[PBEsol+D3(BJ)] 4H-SiC, initial symmetry P63mc: elastic modulus C33 = 555.0 GPa, elastic modulus C44 = 157.5 GPa, VRH Poisson's ratio = 0.174, estimated Vickers hardness (empirical correlation) = 28.23 GPa, polycrystalline P-wave velocity = 12.11 km s⁻¹, polycrystalline transverse sound velocity = 7.608 km s⁻¹ [experiment: C33 = 553 GPa (4H, 300 K), C44 = 163 GPa (4H, 300 K), Poisson's ratio = 0.14 (4H), Knoop hardness = 24.26 GPa (4-layer polytype, ceramic, 300 g load, mixed 4H/6H, powder with 0.6 wt% O), longitudinal speed of sound = 13.5 km/s (4H); SiC (phase not stated): transverse speed of sound = 7.49 km/s]
[RPBE] TlGaTi2S6 (Pmm2, no. 25), -1.5% uniaxial deformation along [100]: computed minimum direct band gap = 0.684 eV
[rev-vdW-DF2] NbReS2Te2 (P-6m2, no. 187): computed band gap = 0.00 eV
[GGA-PBEsol] Zr4W3N7 (C2/m, no. 12): ⟨d⟩ from the W site to its 6 NNs = 2.244 Å
[GGA-PBEsol] Nb2MoGeSi5 (Cm, no. 8): average volume per atom = 14.3 Å³ per atom
[PET-OMAD-S (machine-learned potential)] CuPt-ordered InGaAs2 (R3m), -1.5% biaxial strain in the (0001) plane: average volume per atom = 25.0 Å³ per atom
[GGA-PBEsol] KYF4 (R-3m), -1.2% uniaxial strain along [11-20]: average volume per atom = 15.6 Å³ per atom [experiment: unstrained KYF4 (P32): volume = 15.83 Å³/atom (293 K, diffraction)]
[LDA] Pb2Sn4S3Se3 (Pm, no. 6), -0.5% uniaxial deformation along [001]: energy relative to the unstrained structure = 0.079 meV atom⁻¹, uniaxial stress σ (positive in tension) = -0.269 GPa
[MEAM (force field)] Fe13Mn3 (P4/mmm, no. 123): elastic modulus C44 = 114.9 GPa, VRH Poisson's ratio = 0.287, polycrystalline P-wave velocity = 5.931 km s⁻¹, polycrystalline transverse sound velocity = 3.244 km s⁻¹, Debye temperature derived from elastic moduli = 472.7 K
[GGA-PBEsol] Al6N5P (P3m1, no. 156), (0001)-plane biaxial strain: +2%, cell clamped out of plane: mean nearest-neighbour (NN) spacing = 1.947 Å, minimum first-shell distance around Al = 1.916 Å, distance from Al to its farthest first-shell neighbor = 1.963 Å
[LAK] AgAlSeS (I212121, no. 24): hole conductivity effective mass (directional harmonic mean) = 1.163 m_e
[GGA-PBE] Sn3SSe2 (Immm, no. 71) (remark: without LO-TO splitting): highest-frequency Γ mode without LO–TO splitting = 163 cm^-1
[PBE+D3(BJ)] α-HfNBr: lattice parameter a = 3.553 Å, length of lattice vector b = 4.104 Å, c lattice constant = 8.624 Å, theoretical density = 7.194 g/cm3, mean nearest-neighbour (NN) spacing = 2.326 Å, minimum first-shell distance around Hf = 2.124 Å [experiment: a = 3.561, b = 4.117, c = 8.644 Å (diffraction, on the paper's own axes)]
[LDA] Hf5C3Ta2 (C2/m, no. 12), under an applied pressure of 3 GPa: lattice parameter a = 5.438 Å, length of lattice vector b = 3.130 Å, c lattice constant = 17.62 Å, theoretical density = 14.37 g/cm3, mean nearest-neighbour (NN) spacing = 2.373 Å, ⟨d⟩ from the Ta site to its 6 NNs = 3.027 Å
[GGA-PBE] InGa2N3 (Cm), -1% biaxial strain in the (100) plane: average volume per atom = 13.0 Å³ per atom
[LDA] InGaPAs (P3m1, no. 156): average volume per atom = 23.5 Å³ per atom
[LDA] Pd4GeSi3 (Pm, no. 6) (remark: doubtful: it includes the strain energy of another functional's geometry): ΔH_f = -0.60 eV per atom
[GGA-PBEsol] PbTiO2Te (P4mm, no. 99): average volume per atom = 19.1 Å³ per atom
[AM05+U] CuSe (P42/mmc, no. 131) (remark: without LO-TO splitting): highest-frequency Γ mode without LO–TO splitting = 236 cm^-1 [experiment: CuSe (hexagonal CuSe, P63/mmc): highest zone-centre phonon = 262 cm⁻¹ (powder, micro-Raman spectroscopy)]
[SevenNet-l3i5 (machine-learned potential)] AgCuHgI4 (P222, no. 16): Hill-averaged shear modulus G_H = 5.86 GPa, modulus of elasticity (Hill average) = 15.26 GPa, VRH Poisson's ratio = 0.302, polycrystalline P-wave velocity = 1.936 km s⁻¹, polycrystalline transverse sound velocity = 1.031 km s⁻¹, Debye temperature derived from elastic moduli = 102.1 K
[rev-vdW-DF2] C (Fmmm), +1% uniaxial strain along [100]: frequency of the lowest Γ-point optical mode (negative values denote imaginary frequencies) = 855.6 cm^-1
[GGA-PBEsol] Ge3Si3N8 (C2, no. 5) (remark: without LO-TO splitting): highest-frequency Γ mode without LO–TO splitting = 911 cm^-1
[r²SCAN+D4] CuHFCl (R3m, no. 160), +2% (0001) biaxial strain: electron effective mass m* = 0.39 m_e
[GGA-PBEsol] Mn3Al (I4/mmm, no. 139), +1% (001) biaxial strain: relative change in the (001) interplanar spacing = -1.688 %
[GGA-PBEsol] CSiO4 (F-43m, no. 216) (remark: doubtful): hole conductivity effective mass (directional harmonic mean) = 1.416 m_e
[GGA-PBEsol] WMoS2Se2 (P-3m1, no. 164), +0.5% uniaxial deformation along [1-100] (remark: doubtful): electron effective mass m* = 0.68 m_e
[r²SCAN] In2TeS (Fmmm, no. 69), -0.8% (001) biaxial strain: computed minimum direct band gap = 0.200 eV
[GGA-PBE] Mn3NiSi2 (Pmc21): ΔH_f = -0.32 eV per atom
[SCAN] TlGaBi2 (P4/mmm, no. 123) (remark: doubtful): average electron speed at the Fermi level = 6.646 10⁵ m/s
[r²SCAN+rVV10] CuO (Cmce, no. 64): lattice parameter a = 3.905 Å, length of lattice vector b = 5.207 Å, c lattice constant = 7.836 Å, theoretical density = 6.633 g/cm3, mean nearest-neighbour (NN) spacing = 1.962 Å, minimum first-shell distance around O = 1.962 Å [experiment: CuO (C2/c): density = 6.4 g/cm³ (293 to 298 K)]
[r²SCAN] V6BC3 (Amm2, no. 38): theoretical density = 6.319 g/cm3, mean nearest-neighbour (NN) spacing = 2.087 Å, lattice parameter a = 2.974 Å, length of lattice vector b = 8.029 Å, c lattice constant = 7.758 Å, mean first-shell distance ⟨R⟩ for the V site = 2.352 Å
[PBE+D3(BJ)] BiVSe4 (P-6m2, no. 187): near-Fermi-level density of states (DOS, window half-width ≈ 0.2 eV) = 0.527 states/eV per atom, spin polarization ratio near the Fermi energy = -7.73 %, largest atomic spin magnetic moment = 0.993 μB